HSE06 hybrid DFT gives alpha-lithium nitride a volume of 10.8 Å³ per atom. In experiments on it, the volume is 11.36 Å³/atom (diffraction).
DFT (PBEsol) predicts that zinc-blende GaP [F-43m] has a lattice constant a of 5.439 Å. Experiment gives it a = 5.45 Å (zincblende, table headed low temperature).
r2SCAN meta-GGA gives Ba2In2Se5 [Pbca] a lattice constant a of 12.368 Å, a lattice constant b of 13.800 Å and a lattice constant c of 13.324 Å. When Ba2In2Se5 (Pbca) is measured, a = 12.225, b = 13.657, c = 13.182 Å (diffraction, on the paper's own axes).
r2SCANh gives Cu2 Rb2 S4 Ti1 [P42/mcm] a calculated band gap of 2.49 eV. Measurements on it find a band gap of 2.19 eV (optical absorption).
QSGW with the vertex gives TlBiS2 [R-3m] (on the r2SCAN+rVV10 structure) a calculated band gap of 0.97 eV. Measurements on it find a band gap of 0.4 eV.
B3LYP predicts that In(OH)3 [R-3] has a calculated band gap of 4.74 eV. In the lab, In(OH)3 (Im-3) shows a band gap of 5.17 eV.
r2SCAN+D3 predicts that Ge3 Na1 P3 [Pmc21] has a calculated least direct gap of 1.67 eV.
B3LYP predicts that Al2 Ca3 O12 Si3 [Ia-3d] has an electronic permittivity of 2.95.
AM05 predicts that C15 HfMo2 has a volume of 17.4 Å³ per atom. In the lab, it shows a volume of 17.90 Å³/atom (diffraction).
rVV10 gives Cl2 Nb1 S2 [C2/m] a volume of 22.0 Å³ per atom. Experiment gives it a volume of 21.90 Å³/atom (diffraction).
vdW-DF2 gives rutile nickel fluoride [P42/mnm] a lattice constant a of 4.774 Å and a lattice constant c of 3.164 Å. Experiment gives NiF2 (P42/mnm) a = 4.65, c = 3.083 Å (rutile).
r2SCAN with independent particles and HSE06's gap, where absorption reaches 1 per μm predicts that Cu2ZnSnS4 [I-4] (on the r2SCAN structure) has a calculated optical gap of 1.36 eV.
B3LYP gives brucite (magnesium hydroxide) a bulk modulus of 35 GPa. In the lab, it shows a bulk modulus of 42 GPa (quasi-hydrostatic compression).
MS2 gives Au2 Zr1 [I4/mmm] a volume of 18.3 Å³ per atom.
B3LYP gives CdCl2-type CoCl2 [R-3m] (remark: it relaxed far from the starting structure) a spin moment of Co of 2.66 μB. Experimentally, CoCl2 (R-3m) has an ordered moment of 3.1 μB (rhombohedral, for Co, neutron diffraction).
HSE06+D3 predicts that stibnite antimony trisulfide has an isotropic shear modulus of 22.8 GPa, an isotropic Young's modulus of 56.5 GPa, an isotropic Poisson's ratio of 0.240, an elastic constant C11 of 48.9 GPa, an elastic constant C12 of 18.5 GPa and an elastic constant C13 of 14.8 GPa.
revPBE gives B27 titanium monosilicide a formation energy of -0.75 eV per atom. Experimentally, TiSi (Pnma) has a formation enthalpy of -164.6 kJ/mol (298 K).
DFT (PBE) gives LiFePO4 (lithium iron phosphate) [Pnma] a volume of 10.6 Å³ per atom. In experiments on it, the volume is 10.40 Å³/atom (293 K, diffraction).
HSEsol predicts that orthorhombic dicalcium germanide has a formation energy of -0.67 eV per atom.
HSE06+D3 gives orthoferrite TbFeO3 an electronic permittivity of 5.01. As measured, it has an electronic permittivity of 4.81 (orthorhombic perovskite, single crystal, along c, 300 K, infrared reflectivity fit).
SCAN gives Dy2S3 [Pnma] a formation energy of -2.36 eV per atom.
rev-vdW-DF2 gives MnP-type nickel monosilicide [Pnma] a volume of 12.1 Å³ per atom. Measurements on it find a volume of 12.15 Å³/atom (diffraction).
PBE0 gives GdB6 [Pm-3m] a bulk modulus of 183 GPa. When it is measured, the bulk modulus is 190 GPa (single crystal, 298 K, X-ray compression).
r2SCAN meta-GGA gives CaZn2 [Imma] a lattice constant a of 4.536 Å, a lattice constant b of 7.329 Å and a lattice constant c of 7.440 Å. Measurements on CaZn2 (Imma) find a = 4.591, b = 7.337, c = 7.667 Å (on the paper's own axes).
PBE0 gives wurtzite GaN [P63mc] an elastic constant C33 of 403 GPa, an elastic constant C44 of 101 GPa and an elastic constant C66 of 118 GPa. As measured, it has a C33 of 398 GPa (single crystal, 300 K), a C44 of 105 GPa (298 K) and a C66 of 115.1 GPa (wurtzite, single crystal, 303 K, resonant ultrasound spectroscopy with laser-Doppler interferometry).
r2SCAN+D4 gives β-potassium borohydride a calculated least direct gap of 6.55 eV.
B3LYP predicts that BiO(IO3) (bismuth oxyiodate) [Pca21] (structure relaxed with r2SCAN+rVV10) has a calculated band gap of 3.96 eV. In the lab, it shows an optical gap of 3.17 eV (powder, indirect, hydrothermal 72 h, 52 nm crystallites, diffuse reflectance Tauc plot).
rVV10 predicts that cubic Sc2O3 [Ia-3] has a lattice constant a of 9.916 Å. When it is measured, a = 9.845 Å (cubic).
DFT (PBEsol) gives 1T-vanadium diselenide a bulk modulus of 37 GPa. As measured, VSe2 (P-3m1) has a bulk modulus of 46.5 GPa (1T trigonal, 300 K, high-pressure powder x-ray diffraction).
r2SCAN0 gives cubic rubidium hexabromostannate a calculated band gap of 3.44 eV.
optB88-vdW predicts that spessartine garnet Mn3Al2Si3O12 has a bulk modulus of 166 GPa. As measured, Mn3Al2Si3O12 (Ia-3d) has a bulk modulus of 174.2 GPa (spessartine).
HSEsol predicts that chalcopyrite silver gallium sulfide [I-42d] has a calculated band gap of 2.18 eV. Experiment gives it a band gap of 2.73 eV (direct).